{"formula": "Cs2LiSbI6", "sg": "P4/mmm", "xc": "DFT (LDA)", "formation energy [eV per atom]": -1.30}
{"formula": "demicheleite-(Cl) (BiSCl)", "sg": "Pnma", "case": "+1% biaxial strain in the (001) plane, other dimensions held", "xc": "DFT (LDA)", "calculated smallest direct gap [eV]": 1.658, "experiment": "unstrained BiSCl (Pnma): band gap 1.89 eV (experimental value quoted from Springer Materials)"}
{"formula": "In6PAs5", "sg": "P3m1", "case": "+1.2% (0001) biaxial strain", "xc": "DFT-r2SCAN", "remark": "doubtful: the gap is so narrow that the bands may be crossed or inverted", "calculated band gap [eV]": 0.09}
{"formula": "NiIn2O4", "sg": "Fd-3m", "xc": "HSEsol", "calculated band gap [eV]": 0.00}